DFT results

1. trigonal Fe4Co (space group No. 164): LDA DOS near E_F (about ±0.4 eV) 1.425 states/eV per atom
2. orthorhombic AuCu5(100) surface (space group No. 65), 5.5 Å thick layer: rMS-RPBEl E_vac − E_F 4.50 eV
3. tetragonal MoNi2Si2 (space group No. 127): PBEsol+DMFT max. long-lived d moment (PM state) 0.032 μB, largest instantaneous d-electron local moment 1.720 μB
4. tetragonal Ti2W2CN (space group No. 119): PET-OMAD-S (machine-learned potential) ΔH_f -0.68 eV per atom
5. rhombohedral CdSnCl6 (space group No. 148), neutral Cd self-interstitial, 32-atom cell, μ_i = μ_i(pure element): SCAN+rVV10 (remark: doubtful: it includes the strain energy of another functional's geometry) formation energy -0.74 eV
6. trigonal Li3SmBi2 (space group No. 164): r2SCAN net spin moment 0.89 Bohr magnetons per atom
7. monoclinic Pb3Zn2S2Te3(010) surface (space group No. 8), 8.2 Å thick layer: BEEF-vdW computed band gap 0.99 eV
8. orthorhombic Hf3Co6B3SiGe2 (space group No. 42): PBEsol (remark: doubtful: it relaxed to a cell whose proportions differ from the given one's by over 8%) volume 11.7 A^3/atom
9. ErPd2Sn, slab model of the (110) surface, about 9 Å thick, with yttrium in place of the outermost erbium: PBEsol maximum local spin moment 2.566 μB
10. hexagonal Co6BSiGe (space group No. 174): SevenNet-0 (machine-learned potential) (remark: doubtful: it relaxed to a cell whose proportions differ from the given one's by over 8%) compression modulus 227 GPa
11. hexagonal Sr6AlSb2(10-10) surface (space group No. 189), 7.5 Å thick layer: PBEsol E_vac − E_F 2.56 eV
12. orthorhombic Zr3ZnO (space group No. 63): r2SCAN Debye temperature (elastic) 444.1 K
13. rhombohedral CaPdCuZn (space group No. 160), Sr dopant on a Ca site, 1-in-8 replacement: WC DOS near E_F (about ±0.4 eV) 0.411 states/eV per atom
14. trigonal HfZrO(11-20) surface (space group No. 156), 6.5 Å thick layer: PBEsol DOS near E_F (about ±0.2 eV) 0.785 states/eV per atom
15. ZrNiAl-type ScRuSi: LDA ΔH_f -0.96 eV per atom
16. trigonal ScInAl2N4 (space group No. 156), neutral In antisite on the Sc site (site 2 of 2), calculated in a cell of 48 atoms: LDA computed largest eigenvalue gap in the neighborhood of the Fermi level 0.952 eV, computed energy gap between occupied and unoccupied states 0.952 eV
17. rhombohedral La2CoAlO6 (space group No. 148): r2SCAN+rVV10 volume 10.8 A^3/atom
18. CaSc2O4 (space group Cmcm): r2SCAN volume 11.8 A^3/atom [measured: CaSc2O4 (Pnma): volume 11.80 Å³/atom (diffraction)]
19. orthorhombic CdSe (space group No. 59), P dopant on a Se site (site 1 of 2), 1-in-12 replacement: r2SCAN (remark: doubtful) total magnetic moment per cell 0.371 μB, maximum local spin moment 0.095 μB
20. rhombohedral Rb2MoWBr12 (space group No. 166): PBEsol ΔH_f -0.95 eV per atom
21. monoclinic ordered PtSe1.5Te0.5 (space group No. 10), As dopant on a Te site, 1-in-4 replacement: MS-PBEl (remark: doubtful: it includes the strain energy of another functional's geometry) energy of substitution 0.15 eV
22. rhombohedral Sn2Ge2STe3 (space group No. 160), neutral Sn vacancy (3-fold site), 32-atom cell, μ_i = μ_i(pure element): HSE06 (remark: doubtful: it includes the strain energy of another functional's geometry) formation energy 0.57 eV
23. rhombohedral ordered Rb2S0.5Se0.5 (space group No. 166): LAK computed band gap 2.14 eV
24. orthorhombic Ta6Mo3W2Co (space group No. 71): PBEsol volume 16.0 A^3/atom